{"formula": "RuW2Ta3", "sg": "P3m1", "xc": "r2SCAN meta-GGA", "density [g/cm^3]": 17.06, "avg. NN distance rNN [Å]": 2.727, "unit cell dimension a [Å]": 4.550, "c [Å]": 5.493, "average distance from the Ru site to its 8 nearest neighbors [Å]": 2.771}
{"formula": "Pb2Lu2O7", "sg": "Fd-3m", "xc": "r2SCAN meta-GGA", "density [g/cm^3]": 9.889, "avg. NN distance rNN [Å]": 2.187, "unit cell dimension a [Å]": 10.56, "average distance from the Pb site to its 6 nearest neighbors [Å]": 2.150}
{"formula": "AgLiPd2Nb2", "sg": "Amm2", "xc": "r2SCAN meta-GGA", "density [g/cm^3]": 8.892, "avg. NN distance rNN [Å]": 2.707, "unit cell dimension a [Å]": 4.662, "b [Å]": 4.668, "c [Å]": 8.813, "average distance from the Nb site to its 10 nearest neighbors [Å]": 2.805}
{"formula": "Pd3Cu", "sg": "I4/mmm", "xc": "r2SCAN meta-GGA", "density [g/cm^3]": 11.23, "avg. NN distance rNN [Å]": 2.695, "unit cell dimension a [Å]": 3.811, "c [Å]": 7.795, "average distance from the Pd site to its 12 nearest neighbors [Å]": 2.715}
{"formula": "Al5Si", "sg": "Cmmm", "xc": "r2SCAN meta-GGA", "density [g/cm^3]": 2.905, "avg. NN distance rNN [Å]": 2.765, "unit cell dimension a [Å]": 4.051, "b [Å]": 11.93, "c [Å]": 3.855, "average distance from the Si site to its 12 nearest neighbors [Å]": 2.798}
{"formula": "Si2SeS3", "sg": "C2", "xc": "r2SCAN meta-GGA", "density [g/cm^3]": 2.742, "avg. NN distance rNN [Å]": 2.162, "unit cell dimension a [Å]": 10.36, "b [Å]": 5.587, "c [Å]": 5.697, "angle β between the conventional lattice vectors a and c [degrees]": 121.8}
{"formula": "GaAl3Te6", "sg": "P1", "xc": "DFT (PBEsol)", "density [g/cm^3]": 4.892, "avg. NN distance rNN [Å]": 2.596, "unit cell dimension a [Å]": 7.232, "b [Å]": 7.232, "c [Å]": 7.298, "mean bond length at the Al site for 4-fold coordination [Å]": 2.637}
{"formula": "OsVSb", "sg": "F-43m", "xc": "DFT (PBEsol)", "density [g/cm^3]": 11.07, "avg. NN distance rNN [Å]": 2.605, "unit cell dimension a [Å]": 6.017, "average distance from the Os site to its 8 nearest neighbors [Å]": 2.605}
{"formula": "alumina (Al2O3)", "sg": "P63/mmc", "xc": "HSE06 hybrid DFT", "density [g/cm^3]": 3.764, "avg. NN distance rNN [Å]": 1.863, "unit cell dimension a [Å]": 3.005, "c [Å]": 11.50, "mean distance between the Al site and its first-shell neighbors [Å]": 1.901, "lab value": "density 3.35 g/cm³ (χ), a = 5.63 Å (χ)"}
{"formula": "Zn3Zr2Si", "sg": "Pmm2", "xc": "r2SCAN meta-GGA", "density [g/cm^3]": 6.769, "avg. NN distance rNN [Å]": 2.563, "unit cell dimension a [Å]": 3.295, "b [Å]": 4.185, "c [Å]": 7.236, "average distance from the Si site to its 3 nearest neighbors [Å]": 2.427}
{"formula": "SnSTe", "sg": "P21/c", "xc": "r²SCAN+D3(BJ)", "density [g/cm^3]": 4.612, "avg. NN distance rNN [Å]": 2.540, "unit cell dimension a [Å]": 7.429, "b [Å]": 8.094, "c [Å]": 7.212, "angle β between the conventional lattice vectors a and c [degrees]": 112.4}
{"formula": "Rb4NaNBr2", "sg": "R-3m", "xc": "r2SCAN meta-GGA", "density [g/cm^3]": 3.227, "avg. NN distance rNN [Å]": 3.089, "unit cell dimension a [Å]": 5.150, "c [Å]": 36.20, "mean distance between the Rb site and its first-shell neighbors [Å]": 3.172}
{"formula": "wurtzite indium phosphide", "sg": "P63mc", "xc": "r2SCAN meta-GGA", "density [g/cm^3]": 4.703, "avg. NN distance rNN [Å]": 2.555, "unit cell dimension a [Å]": 4.168, "c [Å]": 6.843, "shortest In–X distance (X any atom) [Å]": 2.555, "lab value": "InP (P63mc): a = 4.142, c = 6.801 Å (nanostructure, X-ray diffraction); InP (zincblende, F-43m): density 4.78 g/cm³"}
{"formula": "Zr2Co3Al", "sg": "R-3m", "xc": "r2SCAN meta-GGA", "density [g/cm^3]": 7.545, "avg. NN distance rNN [Å]": 2.554, "unit cell dimension a [Å]": 5.043, "c [Å]": 11.58, "average distance from the Zr site to its 16 nearest neighbors [Å]": 2.928}
{"formula": "SrYAuS3", "sg": "Cmcm", "xc": "r2SCAN meta-GGA", "density [g/cm^3]": 5.680, "avg. NN distance rNN [Å]": 2.618, "unit cell dimension a [Å]": 4.013, "b [Å]": 13.27, "c [Å]": 10.31, "average distance from the Au site to its 4 nearest neighbors [Å]": 2.515}
{"formula": "Ga3B2P5", "sg": "Imm2", "xc": "r2SCAN meta-GGA", "density [g/cm^3]": 3.895, "avg. NN distance rNN [Å]": 2.105, "unit cell dimension a [Å]": 3.562, "b [Å]": 17.84, "c [Å]": 5.175, "mean distance between the P site and its first-shell neighbors [Å]": 2.139}